Simulation summary

wurtzite GaP | HSE06 hybrid DFT | theoretical band gap: 2.22 eV; vs experiment: GaP (P63mc): band gap 2.19 eV (nanostructure, film, 10 K, photoluminescence excitation)
CdSnSi2O7 (C2), +0.75% biaxial strain in the (001) plane | GGA-PBE | theoretical band gap: 2.54 eV
SnPbO2 (P4mm) | GW (G₀W₀@LDA) | theoretical band gap: 1.29 eV
cubic perovskite CsCdF3 (Pm-3m) | HSE06@PBE | theoretical band gap: 5.26 eV